First-principles data

wurtzite boron phosphide, ε_biax = +1% in the (0001) plane, all other strains zero by PBE0 => calculated VBM–CBM gap 2.6 eV [experiment: unstrained BP (F-43m): band gap = 2.2 eV (powder, optical spectroscopy)]